First-principles data

When hcp Cu is calculated with DFT-LDA, the average volume per atom is 11.0 Å³ per atom. As measured, Cu (Fm-3m) has a volume of 11.50 Å³/atom (diffraction).
When Ge3Sn2C3 (P3m1) (+2.4% uniaxial strain along [0001]) is calculated with rev-vdW-DF2, the average volume per atom is 16.8 Å³ per atom.
When HfO2 (P42/nmc) (at 7.5 GPa) is calculated with PET-OMAD-S (machine-learned potential), the average volume per atom is 10.5 Å³ per atom. In the lab, HfO2 (P21/c) at ambient pressure shows a volume of 11.53 Å³/atom (diffraction).
When HfTi2MoN4 (P3m1) (at 6 GPa) is calculated with DFT (PBEsol), the average volume per atom is 9.7 Å³ per atom.
When Fe2CoPd (P4/mmm) ([001] axis strained uniaxially by -3.6%) is calculated with EAM (force field), the average volume per atom is 12.3 Å³ per atom.
When MgSn3Zn2O6 (Pm) (ε_biax = -1% in the (001) plane) is calculated with PBE+D3(BJ), the average volume per atom is 15.4 Å³ per atom.
When GaB5N5P (Amm2) is calculated with PBE+D3(BJ), the average volume per atom is 10.6 Å³ per atom.
When Ni3Cu3Sn2 (Pm) is calculated with DFT-LDA, the average volume per atom is 12.7 Å³ per atom.
When cubic perovskite CaSnO3 (at p = 1.5 GPa) is calculated with PET-MAD-S 1.6 (machine-learned potential), the average volume per atom is 12.9 Å³ per atom. When CaSnO3 (Pm-3m) at ambient pressure is measured, the volume is 10.97 Å³/atom (diffraction).
When TcN (F-43m) is calculated with vdW-DF2, the average volume per atom is 13.0 Å³ per atom.
We ran DFT (PBE) on Mn4GaAlB4 (C2/m) (ε_biax = +1% in the (010) plane) and found that its average volume per atom is 9.4 Å³ per atom.
We ran PET-OMAD-S (machine-learned potential) on rock-salt LaP (Fm-3m) (ε_biax = -3% in the (001) plane) and found that its average volume per atom is 25.7 Å³ per atom. Measurements on unstrained LaP (Fm-3m) find a volume of 27.34 Å³/atom (diffraction).
We ran DFT (PBEsol) on marcasite-type FeP2 (ε_biax = +4.5% in the (001) plane) and found that its average volume per atom is 13.2 Å³ per atom.
We ran PET-OMat-S (machine-learned potential) on TaMo3CN (Cm) (+0.75% biaxial strain in the (001) plane) and found that its average volume per atom is 12.7 Å³ per atom.
We ran DFT-LDA on ZrTi4Nb3N8 (R3m) (at p = 10 GPa) and found that its average volume per atom is 9.6 Å³ per atom.
When MoRu3 (P63/mmc) is calculated with DFT (PBE), the average volume per atom is 14.2 Å³ per atom.